Simulation summary

| Formula | Symmetry | experimental value | Theory | Result |
|---|---|---|---|---|
| HfTeO4 | Cmmm | - | SevenNet-l3i5 (machine-learned potential) | polycrystalline shear modulus in the Voigt-Reuss-Hill approximation 68.67 GPa; Hill-averaged Young's modulus 179.9 GPa; polycrystalline Poisson's ratio ν (Hill average) 0.310; longitudinal acoustic velocity (polycrystalline average) 5.778 km/s; transverse sound velocity vt of the polycrystalline aggregate 3.032 km/s; θD from elastic constants 421.8 K |
| rhombohedral Al3GaIn4S12 | R3 | - | SevenNet-l3i5 (machine-learned potential) | polycrystalline shear modulus in the Voigt-Reuss-Hill approximation 23.61 GPa; Hill-averaged Young's modulus 64.41 GPa; C11 131.5 GPa; C12 75.85 GPa; C13 46.89 GPa; C33 116.1 GPa |
| hexagonal N3V2W | P-62c | - | PET-OMAD-S (machine-learned potential) | polycrystalline shear modulus in the Voigt-Reuss-Hill approximation 226.3 GPa; Hill-averaged Young's modulus 554.0 GPa; C11 588.4 GPa; C12 172.7 GPa; C13 187.6 GPa; C33 764.1 GPa |
| cubic ITl | Fm-3m | - | AM05 | polycrystalline shear modulus in the Voigt-Reuss-Hill approximation 7.32 GPa; Hill-averaged Young's modulus 19.36 GPa; C11 44.94 GPa; C12 4.74 GPa; C44 3.13 GPa |
| trigonal HfSSe | P3m1 | - | optB88-vdW | polycrystalline shear modulus in the Voigt-Reuss-Hill approximation 26.29 GPa; Hill-averaged Young's modulus 64.65 GPa; C11 138.3 GPa; C12 27.69 GPa; C13 11.48 GPa |
| CoRu2Si6 | Immm | - | MACE-MPA-0 (machine-learned potential) | polycrystalline shear modulus in the Voigt-Reuss-Hill approximation 59.50 GPa; Hill-averaged Young's modulus 160.4 GPa; polycrystalline Poisson's ratio ν (Hill average) 0.348; longitudinal acoustic velocity (polycrystalline average) 6.750 km/s; transverse sound velocity vt of the polycrystalline aggregate 3.261 km/s; θD from elastic constants 451.0 K |
| monoclinic IrNi3Si4 | Pm | - | PET-OMat-S (machine-learned potential) | polycrystalline shear modulus in the Voigt-Reuss-Hill approximation 74.07 GPa; Hill-averaged Young's modulus 194.8 GPa |
| trigonal GeSi | P3m1 | - | GGA-PBEsol | polycrystalline shear modulus in the Voigt-Reuss-Hill approximation 55.84 GPa; Hill-averaged Young's modulus 136.4 GPa; C11 164.0 GPa; C12 48.63 GPa; C13 32.29 GPa |
| Zn2HgSeTe2 | P3m1 | - | Stillinger-Weber (force field) | polycrystalline shear modulus in the Voigt-Reuss-Hill approximation 19.39 GPa; Hill-averaged Young's modulus 51.98 GPa; C11 77.91 GPa; C12 40.63 GPa; C13 40.21 GPa; C33 90.88 GPa |
| rhombohedral Hg5S3Se2 | R3m | - | MACE-MPA-0 (machine-learned potential) | polycrystalline shear modulus in the Voigt-Reuss-Hill approximation 13.30 GPa; Hill-averaged Young's modulus 36.22 GPa; polycrystalline Poisson's ratio ν (Hill average) 0.362; longitudinal acoustic velocity (polycrystalline average) 2.904 km/s; transverse sound velocity vt of the polycrystalline aggregate 1.351 km/s; θD from elastic constants 148.0 K |
| Ni2AuAg | Pmm2 | - | MACE-MPA-0 (machine-learned potential) | polycrystalline shear modulus in the Voigt-Reuss-Hill approximation 44.25 GPa; Hill-averaged Young's modulus 119.2 GPa; polycrystalline Poisson's ratio ν (Hill average) 0.347; longitudinal acoustic velocity (polycrystalline average) 3.973 km/s; transverse sound velocity vt of the polycrystalline aggregate 1.924 km/s; θD from elastic constants 263.0 K |
| rhombohedral AsGaInSb | R3m | - | GGA-PBEsol | polycrystalline shear modulus in the Voigt-Reuss-Hill approximation 28.49 GPa; Hill-averaged Young's modulus 72.58 GPa; C11 97.11 GPa; C12 34.83 GPa; C13 28.17 GPa; C33 105.0 GPa |
| orthorhombic C3Sn5 | Pmm2 | - | PET-MAD-S 1.6 (machine-learned potential) | polycrystalline shear modulus in the Voigt-Reuss-Hill approximation 45.69 GPa; Hill-averaged Young's modulus 117.9 GPa |
| trigonal Cd4HgTe5 | P3m1 | - | PET-MAD-S 1.6 (machine-learned potential) | polycrystalline shear modulus in the Voigt-Reuss-Hill approximation 13.43 GPa; Hill-averaged Young's modulus 36.08 GPa; C11 57.60 GPa; C12 31.27 GPa; C13 25.08 GPa; C33 66.47 GPa |
| Cu3PAs | Pmm2 | - | PET-OMat-S (machine-learned potential) | polycrystalline shear modulus in the Voigt-Reuss-Hill approximation 18.55 GPa; Hill-averaged Young's modulus 51.89 GPa |
| monoclinic N3NbTiW | Pm | - | MACE-MPA-0 (machine-learned potential) | polycrystalline shear modulus in the Voigt-Reuss-Hill approximation 146.8 GPa; Hill-averaged Young's modulus 386.0 GPa; polycrystalline Poisson's ratio ν (Hill average) 0.315; longitudinal acoustic velocity (polycrystalline average) 7.370 km/s; transverse sound velocity vt of the polycrystalline aggregate 3.832 km/s; θD from elastic constants 589.7 K |
| CSi3 | R3m | - | GFN1-xTB (tight binding) | polycrystalline shear modulus in the Voigt-Reuss-Hill approximation 62.08 GPa; Hill-averaged Young's modulus 157.4 GPa; C11 183.5 GPa; C12 55.45 GPa; C13 72.26 GPa; C33 273.5 GPa |
| α-PbO2-type F2Zn | - | F2Zn (P42/mnm): shear modulus 39.4 GPa; F2Zn (rutile, P42/mnm): Poisson's ratio 0.341 (298 K, Hill average of single-crystal constants, ultrasonic pulse), longitudinal speed of sound 5.737 km/s (298 K, Hill average of single-crystal constants, ultrasonic pulse), transverse speed of sound 2.82 km/s (296 K, isotropic Hill average from single-crystal elastic constants, ultrasonic pulse), Debye temperature 416.9 K (298 K, from elastic constants, Hill average of single-crystal constants) | r2SCAN+D4 | polycrystalline shear modulus in the Voigt-Reuss-Hill approximation 35.69 GPa; Hill-averaged Young's modulus 96.76 GPa; polycrystalline Poisson's ratio ν (Hill average) 0.355; longitudinal acoustic velocity (polycrystalline average) 5.594 km/s; transverse sound velocity vt of the polycrystalline aggregate 2.649 km/s; θD from elastic constants 396.0 K |
| orthorhombic CN2Ti3 | Immm | - | PET-OMat-S (machine-learned potential) | polycrystalline shear modulus in the Voigt-Reuss-Hill approximation 178.6 GPa; Hill-averaged Young's modulus 434.2 GPa; polycrystalline Poisson's ratio ν (Hill average) 0.216; longitudinal acoustic velocity (polycrystalline average) 9.750 km/s; transverse sound velocity vt of the polycrystalline aggregate 5.870 km/s; θD from elastic constants 903.0 K |
| cubic Cs2F6Si | Fm-3m | - | GGA-PBE | polycrystalline shear modulus in the Voigt-Reuss-Hill approximation 6.16 GPa; Hill-averaged Young's modulus 16.42 GPa; C11 24.83 GPa; C12 12.07 GPa; C44 6.02 GPa |
| SnSiO4 | P-421m | - | rigid-ion Morse (force field) | polycrystalline shear modulus in the Voigt-Reuss-Hill approximation 122.0 GPa; Hill-averaged Young's modulus 314.8 GPa; C11 377.3 GPa; C12 169.2 GPa; C13 160.6 GPa; C33 535.3 GPa |
| KRuMnAs2 | I-4m2 | - | PET-OMat-S (machine-learned potential) | polycrystalline shear modulus in the Voigt-Reuss-Hill approximation 21.62 GPa; Hill-averaged Young's modulus 54.91 GPa; C11 73.01 GPa; C12 26.34 GPa; C13 29.70 GPa; C33 47.46 GPa |
| Si | - | shear modulus 65 GPa, Young's modulus 160 GPa (diamond), Poisson's ratio 0.279, Vickers hardness 10.79 GPa | PW91 | polycrystalline shear modulus in the Voigt-Reuss-Hill approximation 63.00 GPa; Hill-averaged Young's modulus 152.9 GPa; relative energy ΔE vs. the lonsdaleite-type polymorph -11.69 meV per atom; polycrystalline Poisson's ratio ν (Hill average) 0.213; HV (empirical estimate) 9.513 GPa |
| cubic Cs4Se4Ti | P-43m | - | LDA | polycrystalline shear modulus in the Voigt-Reuss-Hill approximation 7.68 GPa; Hill-averaged Young's modulus 20.19 GPa; C11 33.52 GPa; C12 10.32 GPa; C44 5.80 GPa |
| orthorhombic GaLiS4V | Imma | - | SevenNet-l3i5 (machine-learned potential) | polycrystalline shear modulus in the Voigt-Reuss-Hill approximation 17.47 GPa; Hill-averaged Young's modulus 47.66 GPa |
| trigonal CN2Nb3 | P-3m1 | - | MACE-MPA-0 (machine-learned potential) | polycrystalline shear modulus in the Voigt-Reuss-Hill approximation 86.19 GPa; Hill-averaged Young's modulus 237.3 GPa; C11 449.5 GPa; C12 237.0 GPa; C13 286.6 GPa; C33 372.9 GPa |
| hexagonal AgCo | P-6m2 | - | MACE-MPA-0 (machine-learned potential) | polycrystalline shear modulus in the Voigt-Reuss-Hill approximation 47.20 GPa; Hill-averaged Young's modulus 126.8 GPa; C11 240.3 GPa; C12 145.4 GPa; C13 67.62 GPa; C33 197.4 GPa |
| CsCl-type AlNi | - | shear modulus 76 GPa, Young's modulus 190 GPa, C11 204.6 GPa (single crystal), C12 137 GPa, C44 116.8 GPa (single crystal), Poisson's ratio 0.313 (298 K) | EAM (force field) | polycrystalline shear modulus in the Voigt-Reuss-Hill approximation 67.58 GPa; Hill-averaged Young's modulus 177.9 GPa; C11 198.3 GPa; C12 143.1 GPa; C44 121.1 GPa; polycrystalline Poisson's ratio ν (Hill average) 0.316 |
| hexagonal MgN2Sn | P-6m2 | - | PET-OMat-S (machine-learned potential) | polycrystalline shear modulus in the Voigt-Reuss-Hill approximation 62.64 GPa; Hill-averaged Young's modulus 162.1 GPa; C11 176.6 GPa; C12 120.4 GPa; C13 73.73 GPa; C33 298.1 GPa |
| α-SeSn | Pnma | shear modulus 9.7 GPa (ultrasonic pulse echo), Young's modulus 26.4 GPa (ultrasonic pulse echo), Poisson's ratio 0.22 (α) | rev-vdW-DF2 | polycrystalline shear modulus in the Voigt-Reuss-Hill approximation 18.37 GPa; Hill-averaged Young's modulus 45.67 GPa; polycrystalline Poisson's ratio ν (Hill average) 0.243 |
| cubic Ca4SeTe3 | Pm-3m | - | MACE-MPA-0 (machine-learned potential) | polycrystalline shear modulus in the Voigt-Reuss-Hill approximation 26.71 GPa; Hill-averaged Young's modulus 64.99 GPa; C11 83.56 GPa; C12 15.56 GPa; C44 22.71 GPa; polycrystalline Poisson's ratio ν (Hill average) 0.217 |
| trigonal Cd2SSe2TeZn2 | P3m1 | - | Stillinger-Weber (force field) | polycrystalline shear modulus in the Voigt-Reuss-Hill approximation 31.95 GPa; Hill-averaged Young's modulus 82.67 GPa; C11 114.8 GPa; C12 48.57 GPa; C13 40.90 GPa; C33 111.9 GPa |